When rhombohedral TaSe2 in R-3m ([1-100], [11-20] shear strain component = +3.38%) is calculated with r2SCAN+D3(BJ), the theoretical energy band gap is 0.0 eV. As measured, unstrained TaSe2 (phase not stated) has a band gap of 0 eV (a metal, no gap). When tetragonal CdCo2P2 in I4/mmm is calculated with r2SCAN+rVV10, the theoretical energy band gap is 0.0 eV. We ran SCAN on alpha-Ti in P6_3/mmc ([11-20], [1-100] shear strain component = +4.5%) and found that its theoretical energy band gap is 0.0 eV. When unstrained Ti (P63/mmc) is measured, the band gap is 0 eV (a metal, no gap). When hexagonal TaMo2C3 in P-6m2 is calculated with HSE06, the theoretical energy band gap is 0.0 eV. We ran evGW@r2SCAN on tetragonal Li2NaTaS4 in P-42m ((001) plane strained biaxially by +1.5%) and found that its theoretical energy band gap is 6.6 eV. When cubic Mg6ZrO8 in Fm-3m is calculated with GW (G0W0@HSE06), the theoretical energy band gap is 7.4 eV. When hexagonal CdO in P6_3/mmc is calculated with HSE06, the theoretical energy band gap is 1.1 eV. Experiment gives CdO (Fm-3m) an optical gap of 2.5 eV. We ran HSE06 on tetragonal TiMoCu in P4/nmm ((100) plane strained biaxially by -1.5%) and found that its theoretical energy band gap is 0.0 eV. We ran r2SCAN on trigonal Ta2Nb2VN5 in P3m1 and found that its theoretical energy band gap is 0.0 eV. When ZnSnAs2 in R3m is calculated with HSE06, the theoretical energy band gap is 0.0 eV. Experiment gives ZnSnAs2 (I-42d) a band gap of 0.7 eV (polycrystal, thermal gap from Arrhenius slope of high-temperature conductivity). When monoclinic SrMg3SnN4 in Cm is calculated with DD-r2SCANH, the theoretical energy band gap is 2.5 eV. When NaAsS2 in Pm (on the lattice of NaSbS2) is calculated with B1WC, the theoretical energy band gap is 1.1 eV. In experiments on unstrained NaAsS2 (P21/c), the band gap is 2.23 eV. We ran LDA on rhombohedral In7As2Sb5 in R3m (+1.5% [11-20] uniaxial strain) and found that its theoretical energy band gap is 0.0 eV. We ran HSE06 on La2MgZnN in P4/mmm and found that its theoretical energy band gap is 0.0 eV. When monoclinic Zn3CdO2S2 in C2 is calculated with HSE06, the theoretical energy band gap is 2.1 eV. We ran PBEsol+DMFT on tetragonal Ti3RuZn4 in P4/mmm and found that its theoretical energy band gap is 0.0 eV.